Computed values

With PET-OMAD-S (machine-learned potential), we obtain for MgZn3O4 (magnesium zinc oxide) (#8) (under biaxial strain of -3% in the (100) plane) a cell volume per atom of 11.5 Å3/atom.
Calculations on AlBN2 (#156) (under biaxial strain of -0.8% in the (0001) plane) with SCAN yield a cell volume per atom of 8.1 Å3/atom.
Calculations on MoWN2 (P4/mmm) (at 2.5 GPa) with DFT-PBEsol yield a cell volume per atom of 9.9 Å3/atom.
With DFT-r2SCAN, we obtain for In2AsSb (#156) (3 GPa) a change in cell volume of -5.261 %.
With DFT (LDA), we obtain for LuSe (lutetium selenide) (#216) a ΔE_f of -1.23 eV atom⁻¹.
With DFT-PBE, we obtain for Ni2InBi (Immm) an electronic density of states near the Fermi level (within about 0.2 eV) of 0.647 states/eV per atom and a Fermi-surface average of v_F of 5.284 10⁵ m/s.
When unstrained GaSb (zinc blende, F-43m) is measured, the highest zone-centre phonon is 225.6 cm⁻¹ (Raman scattering). With DFT-PBEsol, we obtain for zinc-blende GaSb (F-43m) (+0.75% biaxial strain in the (110) plane) (remark: without LO-TO splitting) a highest phonon wavenumber at q = 0 (without LO–TO splitting) of 224 cm^-1.
Calculations on Ru2Pt2GeSi3 (#6) with DFT-r2SCAN yield a cell length a of 5.668 Å, a b lattice parameter of 3.201 Å, a c lattice constant of 6.390 Å, a ρ of 10.73 g/cc, an average distance from each atom to its closest neighbor of 2.425 Å and an interaxial angle β in the conventional cell of 90.16 °.
With DFT-PBEsol, we obtain for CuAu-I-type Ga2AsSb (under biaxial strain of -1.2% in the (001) plane) a strain-induced change in total energy of 2.409 meV/atom and an average in-plane stress (tensile positive) of -1.211 GPa.
With PBE+D3(BJ), we obtain for CdZnTe2 (cadmium zinc telluride) (#156) (under biaxial strain of -0.75% in the (0001) plane) a direction-averaged hole mass m_h (harmonic mean) of 0.204 m_e, a strain-induced change in total energy of 0.877 meV/atom and an average in-plane stress (tensile positive) of -0.608 GPa.
With SevenNet-0 (machine-learned potential), we obtain for Sn2CGe (#156) (remark: doubtful: it relaxed to a cell whose proportions differ from the given one's by over 8%) a modulus of rigidity (Hill average) of 19.83 GPa, a polycrystalline Young's modulus (Hill) of 54.32 GPa, a C11 of 91.68 GPa, a C12 of 50.32 GPa, a C13 of 59.34 GPa and a C33 of 110.3 GPa.
Calculations on ScGe2SbTe5 (#156) (under biaxial strain of -1% in the (0001) plane) with PBEsol0 yield a calculated energy gap of 1.27 eV.
In experiments on unstrained CdLiPO4 (Pna21), the volume is 11.54 Å³/atom (diffraction). Calculations on CdLiPO4 (#82) (under biaxial strain of +0.8% in the (110) plane) with MACE-MPA-0 (machine-learned potential) yield a cell volume per atom of 13.9 Å3/atom.
Calculations on ZnHgS2 (zinc mercury sulfide) (#115) (uniaxial strain ∥ [100]: +0.75%) with DFT-PBE (remark: without LO-TO splitting) yield a highest phonon wavenumber at q = 0 (without LO–TO splitting) of 289 cm^-1.
With DFT-PBE, we obtain for LiFe6Ge3Si (R3m) (-2.4% uniaxial strain along [0001]) a cell length a of 5.016 Å, a c lattice constant of 18.88 Å, a ρ of 7.120 g/cc, an average distance from each atom to its closest neighbor of 2.411 Å, a smallest first-neighbour distance of lithium of 2.395 Å and a maximum first-shell Li–neighbour separation r_max of 2.397 Å.
With DFT (LDA), we obtain for PdPtSbPb (#156) an electronic density of states near the Fermi level (within about 0.2 eV) of 0.451 states/eV per atom and a Fermi-surface average of v_F of 7.578 10⁵ m/s.